Computed values

At the r²SCAN+rVV10 level, Ga(NO2)(NO3)4 (I-4) shows an enthalpy of formation of -0.46 eV per atom.
According to r2SCAN meta-GGA, Ti7Nb8SnC16 (P-1) has an enthalpy of formation of -0.63 eV per atom.
According to r2SCAN meta-GGA, CdHfN2 (P3m1) has an enthalpy of formation of -0.97 eV per atom.
At the r2SCAN meta-GGA level, CaNd5Mg3 (P63/mcm) shows an enthalpy of formation of -0.01 eV per atom.
According to r²SCAN+rVV10, InSbS4 (P2/m) has an enthalpy of formation of -0.40 eV per atom.
According to r²SCAN+rVV10, ScBC (P63/mmc) has an enthalpy of formation of -0.69 eV per atom.
According to r²SCAN+rVV10, Nd3NSe3 (Pnma) has an enthalpy of formation of -2.11 eV per atom.
At the vdW-DF-cx level, ZrSe2 (zirconium diselenide) (P-3m1) shows an enthalpy of formation of -1.36 eV per atom.
At the r2SCAN meta-GGA level, Co23Rh24IrAs24 (Pm) shows an enthalpy of formation of -0.24 eV per atom.
According to r2SCAN meta-GGA, Ca26CuF54 (Immm) has an enthalpy of formation of -4.16 eV per atom.
At the r2SCAN meta-GGA level, Hf4C3O (Pm) (spin-paired calculation) shows an enthalpy of formation of -1.56 eV per atom.
According to r²SCAN+rVV10, HgCdSe2 (P-421m) has an enthalpy of formation of -0.47 eV per atom.
According to HSE06 hybrid DFT, Cu3AsS4 (I-42m) has an enthalpy of formation of -0.30 eV per atom. In the lab, Cu3AsS4 (Pmn21) shows a formation enthalpy of -172.2 kJ/mol (powder, 298 K, EMF).
At the HSE06 hybrid DFT level, Ba6Y2Ga4O15 (P2/c) shows an enthalpy of formation of -2.72 eV per atom.
According to r²SCAN+rVV10, Ba2CdAs2 (Cmc21) has an enthalpy of formation of -1.16 eV per atom.
According to r2SCAN meta-GGA, Zn24PaV15O64 (Cm) has an enthalpy of formation of -2.17 eV per atom.